Simulation summary

When a neutral N monovacancy (VN) (site 4 of 6) in Hf5ZrN6 (No. 8) (36-atom supercell, elemental reference states) is calculated with PBEsol, the defect formation energy is 3.60 eV.
We ran r2SCAN on Ru substituting for Pb in rock-salt PbSe (Fm-3m) (1 in 16) and found that its lattice constant a is 6.133 Å, its mean distance from the doped site to its 6 nearest neighbours is 2.663 Å and its change in volume per atom is -2.163 %.
When Cl on the C site (ClC) in TaMo3C2N2 (No. 187) (1 out of 8) is calculated with r2SCAN, the density of states within about 0.4 eV of the Fermi level is 0.276 states/eV per atom.
We ran MACE-MPA-0 (machine-learned potential) on the (110) facet of full-Heusler Ni2MnSn (film thickness 4.2 Å) and found that its surface energy is 1.20 J/m².
When B1 SrS is calculated with r2SCAN, the volume is 27.6 Å³ per atom. Experimentally, it has a volume of 27.26 Å³/atom (diffraction).
When a neutral Cu monovacancy (VCu) (site 3 of 3) in CaAg2Cu9 (No. 12) (36 atoms per supercell) is calculated with r2SCAN, the mean outward shift of the defect site's first shell of neighbours is -0.034 Å and the largest shift of a host atom is 0.137 Å.
We ran HISS on LaOsGe3 (No. 107) and found that its density of states within about 0.4 eV of the Fermi level is 0.280 states/eV per atom.
When Ni on the Ir site (NiIr) in LaIrAl2 (No. 160) (1 out of 16) is calculated with PBEsol, the density of states within about 0.4 eV of the Fermi level is 0.671 states/eV per atom.
We ran AM05 on CuAu2Te4 (No. 12) and found that its energy of formation is 0.08 eV per atom.
We ran PET-OMat-S (machine-learned potential) on Co2Sb3 (No. 167) and found that its lowest optical phonon at the zone centre (negative if imaginary) is 70.27 cm⁻¹.
We ran PBEsol on neutral Ta on the Nb site (TaNb) (next to 4 Nb and 4 Ta) in TaNb2 (No. 65) (24 atoms per supercell) and found that its density of states within about 0.4 eV of the Fermi level is 1.343 states/eV per atom.
When the (110) facet of ScZrN2 (No. 123) (film thickness 9.0 Å) is calculated with HSE06 (remark: doubtful), the work function is 1.85 eV.
When the (110) facet of half-Heusler ScPtSn (film thickness 11.2 Å) is calculated with r2SCAN, the surface energy is 1.33 J/m².
When Pb on the Mg site (PbMg) in MgYAu2 (No. 194) (1 out of 8) is calculated with SCAN+rVV10 (remark: doubtful: it includes the strain energy of another functional's geometry), the substitution energy is 0.87 eV.
When ScZr4Se8 (R-3m) is calculated with GFN1-xTB (tight binding) (remark: doubtful: it relaxed to a cell whose proportions differ from the given one's by over 8%), the density of states within about 0.4 eV of the Fermi level is 2.991 states/eV per atom.
We ran r2SCAN on Ga2B4AsSb5 (No. 25) and found that its energy of formation is 0.22 eV per atom.